Simulation summary

Crystal	Symmetry	System	measured	Theory	Remark	Result
Hf₃S₃Te₂Se	P31m	-2% uniaxial strain along [11-20]	-	rev-vdW-DF2	doubtful	electronic density of states near the Fermi level (within about 0.2 eV) 0.127 states/eV per atom
Bi2MoN2O2	P-6m2	at 2.5 GPa	-	SevenNet-0 (machine-learned potential)	-	average volume per atom 15.8 Å^3/atom
B₂NP	P3m1	-	-	rev-vdW-DF2	-	average volume per atom 10.9 Å^3/atom
zinc-blende TiC	-	-	TiC (Fm-3m): bulk modulus 241 GPa (single crystal, 298 K)	DFT-LDA	-	bulk modulus K 181 GPa
Ta₂B	P3̄m1	-	-	DFT (PBEsol)	-	wavenumber of the lowest-lying optical phonon at the Brillouin zone centre (negative if imaginary) 127.6 1/cm
Ga₂AlPAs₂	C2	+1.5% biaxial strain in the (001) plane	-	MACE-MPA-0 (machine-learned potential)	-	strain energy E_s 3.399 meV per atom; mean in-plane stress σ_∥ (positive = tensile) 1.567 GPa
L12 FePd₃	-	+0.8% biaxial strain in the (110) plane	unstrained FePd3 (ordered AuCu3 type, Pm-3m): ordered moment 2.73 μB (for Fe)	r2SCAN meta-GGA	-	electronic density of states near the Fermi level (within about 0.2 eV) 0.606 states/eV per atom; mean magnitude of the group velocity on the Fermi surface 3.917 10⁵ m/s; spin polarisation near the Fermi level -47.91 %; highest spin moment of any atom 3.487 μB
HfTa3C2N2	P3m1	-2.4% uniaxial strain along [0001]	-	DFT (PBE)	-	electronic density of states near the Fermi level (within about 0.2 eV) 0.399 states/eV per atom; strain energy E_s 10.62 meV per atom; uniaxial stress (+ tensile, − compressive) -12.71 GPa
Ga2PAs	Cm	+0.8% uniaxial strain along [001]	unstrained GaP0.5As0.5 (alloy, F-43m): band gap 2.05 eV	HSE06@PBE	-	calculated E_g 1.71 eV
C2Si3	Imm2	-	-	r2SCAN meta-GGA	-	electronic density of states near the Fermi level (within about 0.2 eV) 0.302 states/eV per atom
MgZnSSe	R3m	-	-	PET-MAD-S 1.6 (machine-learned potential)	-	enthalpy of formation -1.26 eV atom⁻¹
Ge2As2Te5	P-3m1	-	-	rev-vdW-DF2	-	average volume per atom 27.6 Å^3/atom
NaCrSe₂	C2/m	at 1 GPa	-	DFT (PBE)	not the ground state	unit-cell parameter a 6.417 Å; b-axis lattice constant 3.752 Å; c 7.187 Å; volumetric mass density 4.693 g/cc; mean nearest-neighbour (NN) spacing 2.660 Å; shortest Na nearest-neighbour distance 2.964 Å
AgInSTe	I2₁2₁2₁	-	-	HSE06@PBE	-	calculated E_g 0.99 eV
Na2ZnSe2	Ibam	-	band gap 2.9 eV (powder, diffuse reflectance)	DFT (PBEsol)	-	calculated lowest direct band-gap energy E_dir 1.833 eV
InGaSSe	-	atomically thin sheet, +3% biaxial strain in its plane	-	HSE06 hybrid DFT	-	calculated lowest direct band-gap energy E_dir 2.384 eV